r²SCAN predicts that ordered Ba0.875Ca0.125Ta4O11 in P312, no. 149 has a volume of 13 Å³ per atom.
r²SCAN predicts that TiGe in Pnma has a volume of 16 Å³ per atom.
HSE06 gives GaInO5Sn in P2/m, no. 10 a volume of 13 Å³ per atom.
r²SCAN predicts that Al2Gd3 in P4_2/mnm, no. 136 has a volume of 27 Å³ per atom.
r²SCAN gives 2H-LiNbS2 a volume of 16 Å³ per atom. Measurements on it find a volume of 15.49 Å³/atom (diffraction).
HSE06 gives CaGeO3 in C2/c, no. 15 a volume of 14 Å³ per atom. When CaGeO3 (Pnma) is measured, the volume is 10.32 Å³/atom (diffraction).
r²SCAN gives CeInRh in P-62m, no. 189 a volume of 22 Å³ per atom.
PBEsol predicts that C15 Al2Sc has a volume of 18 Å³ per atom.
r²SCAN+U+rVV10 predicts that Cu3Fe2MgO8 in R-3m, no. 166 has a volume of 10 Å³ per atom.
r²SCAN+rVV10 gives Ba2CdAs2 in Cmc21 a volume of 32 Å³ per atom. In the lab, it shows a volume of 32.18 Å³/atom (150 K, diffraction).
r²SCAN gives Ba2InPt2 in C2/c, no. 15 a volume of 28 Å³ per atom.
B3LYP predicts that Lu7Bi8ScO32 in I222 has a volume of 13 Å³ per atom.
r²SCAN gives Sc20O19 in I4/m a volume of 11 Å³ per atom.
HSEsol predicts that BaCl48K7Rb16Rh8 in Cm, no. 8 has a volume of 32 Å³ per atom.
r²SCAN gives Ir2MgNd2 in P4/mbm, no. 127 a volume of 23 Å³ per atom.
r²SCAN+rVV10 predicts that As2Ba2S5 in Pca2_1, no. 29 has a volume of 26 Å³ per atom. Experiment gives it a volume of 26.64 Å³/atom (diffraction).